Computed values

According to HSE, Mn2Co2SiGe [P-6m2] (1 + 1 superlattice) has a theoretical energy band gap of 0.00 eV.
At the HSE06+D3 level, a sheet of ZrSeHI (remark: doubtful) shows an electron affinity (EA) of 2.34 eV.
According to r²SCAN, AgAuIn₂ [P2₁/c] (2 + 2 superlattice) has a formation energy per atom of -0.14 eV/atom.
At the HSE level, SrMgNiPdSi2 [P2/m] (1 + 1 superlattice) shows a theoretical energy band gap of 0.00 eV.
According to SevenNet-l3i5 (machine-learned potential), BaHgO₂ [R-3m] has an average volume per atom of 25.2 Å³ per atom. In experiments on BaHgO2 (P6322), the volume is 20.59 Å³/atom (diffraction).
According to HSE, Ta₂SnMoS₆Se₂ [Pm] (1 + 1 superlattice) has a theoretical energy band gap of 0.00 eV.
According to DFT-LDA, a 2D slab of LaFI₂ (two layers, turned 180°, I over La) has an ionization potential of 6.68 eV.
At the r²SCAN level, Cu₄TiGeSe₆ [Cm] shows an average volume per atom of 21.6 Å³ per atom.
According to rVV10, a 2D slab of silicon phosphide (SiP) has an electron affinity (EA) of 4.49 eV.
At the MACE-MPA-0 (machine-learned potential) level, Cu₃Ag₃In₂ [R-3m] (2 + 2 superlattice) shows an average volume per atom of 16.8 Å³ per atom.
At the r²SCAN level, Nb4Co6SiGe [P-3m1] (1 + 1 superlattice) shows a ρ of 8.970 g cm⁻³, a mean nearest-neighbor separation of 2.468 angstrom, a unit-cell edge length a of 4.835 angstrom, a lattice parameter c of 7.553 angstrom, a mean interatomic distance between silicon and its 6 nearest neighbouring atoms of 2.334 angstrom and a mean interatomic distance between germanium and its 6 nearest neighbouring atoms of 2.403 angstrom.
According to r²SCAN-L, tantalum nitride (TaN) [P6₃/mmc] (remark: doubtful: it includes the strain energy of another functional's geometry) has a formation energy per atom of -1.19 eV/atom. Experiment gives TaN (phase not stated) a formation enthalpy of -58.2 kcal/mol (298 K).